Q: What does Boltzmann equation in r²SCAN give for PtY3O (Cmcm)?
A: The relative coherence contribution to the lattice thermal conductivity at room temperature (BTE, r2SCAN) is 14.17 % and the r2SCAN BTE mode-averaged phonon linewidth normalized by frequency at room temperature is 4.98 %.

Task: estimate the Boltzmann equation in r²SCAN result for GaLiSe2 (Pna2_1).
Answer: relative coherence contribution to the lattice thermal conductivity at room temperature (BTE, r2SCAN) 1.32 %, lattice thermal conductivity anisotropy ratio κ_max/κ_min at room temperature (BTE, r2SCAN) 1.20, lattice thermal conductivity along the least conductive direction at room temperature (r2SCAN) 7.10 W/mK, r2SCAN BTE mode-averaged phonon linewidth normalized by frequency at room temperature 1.06 % and average κL at room temperature (BTE, r2SCAN) 7.68 W/mK

Q: What does Boltzmann equation in r²SCAN+rVV10 give for BiSc3S6 (P21/m)?
A: The relative coherence contribution to the lattice thermal conductivity at room temperature (BTE, r2SCAN) is 20.62 %, the lattice thermal conductivity anisotropy ratio κ_max/κ_min at room temperature (BTE, r2SCAN) is 2.44, the lattice thermal conductivity along the least conductive direction at room temperature (BTE, r2SCAN) is 1.14 W/mK, the r2SCAN BTE mode-averaged phonon linewidth normalized by frequency at room temperature is 2.65 % and the average κL at room temperature (BTE, r2SCAN) is 1.84 W/mK.

Task: estimate the Boltzmann equation in r²SCAN result for SnMgCu2Te4 (I-42m).
Answer: relative coherence contribution to the lattice thermal conductivity at room temperature (BTE, r2SCAN) 1.20 %, lattice thermal conductivity anisotropy ratio κ_max/κ_min at room temperature (BTE, r2SCAN) 1.21, lattice thermal conductivity along the least conductive direction at room temperature (BTE, r2SCAN) 5.32 W/mK, r2SCAN BTE mode-averaged phonon linewidth normalized by frequency at room temperature 1.58 % and mean phonon thermal conductivity at room temperature calculated with the r2SCAN functional 6.1 W/mK

Task: estimate the Boltzmann equation in r²SCAN result for ilmenite-type SnMgO3.
Answer: relative coherence contribution to the lattice thermal conductivity at room temperature (BTE, r2SCAN) 2.06 %, lattice thermal conductivity anisotropy ratio κ_max/κ_min at room temperature (BTE, r2SCAN) 1.07, lattice thermal conductivity along the least conductive direction at room temperature (BTE, r2SCAN) 13.12 W/mK, r2SCAN BTE mode-averaged phonon linewidth normalized by frequency at room temperature 1.25 % and mean phonon thermal conductivity at room temperature calculated with the r2SCAN functional 13.74 W/mK
Measurements on SnMgO3 (phase not stated) find a thermal conductivity of 0.0808 W/(cm K), or 8.08 W/(m K) (321.7 K, bulk density 5.18 g/cm3, water absorption 0.26%).

Q: What does Boltzmann equation in r²SCAN+rVV10 give for chalcopyrite AlCuTe2?
A: The relative coherence contribution to the lattice thermal conductivity at room temperature (BTE, r2SCAN) is 0.99 %, the lattice thermal conductivity anisotropy ratio κ_max/κ_min at room temperature (BTE, r2SCAN) is 1.04, the lattice thermal conductivity along the least conductive direction at room temperature (BTE, r2SCAN) is 10.71 W/mK, the r2SCAN BTE mode-averaged phonon linewidth normalized by frequency at room temperature is 0.92 % and the average lattice thermal conductivity at room temperature (r2SCAN+rVV10) is 11.0 W/mK.
As measured, AlCuTe2 (I-42d) has a thermal conductivity of 5.6 W/(m K) (300 K, less the electrons' part).

Q: What does Boltzmann equation in r²SCAN give for Zn4CdTe5 (P3m1)?
A: The relative coherence contribution to the lattice thermal conductivity at room temperature (BTE, r2SCAN) is 2.22 %, the lattice thermal conductivity anisotropy ratio κ_max/κ_min at room temperature (BTE, r2SCAN) is 1.64, the lattice thermal conductivity along the least conductive direction at room temperature (BTE, r2SCAN) is 4.47 W/mK, the r2SCAN BTE mode-averaged phonon linewidth normalized by frequency at room temperature is 1.27 % and the mean phonon thermal conductivity at room temperature calculated with the r2SCAN functional is 6.37 W/mK.

Task: estimate the Boltzmann equation in r²SCAN result for V5S8 (C2/m).
Answer: relative coherence contribution to the lattice thermal conductivity at room temperature (BTE, r2SCAN) 3.07 % and r2SCAN BTE mode-averaged phonon linewidth normalized by frequency at room temperature 1.16 %